magnesium metagermanate ilmenite by r2SCAN -> static dielectric constant 10.2; vs lab value: MgGeO3 (Pbca): static permittivity 6.8 (polycrystal, microwave dielectric measurement)
zircon-type terbium arsenate by PBEsol -> static dielectric constant 9.7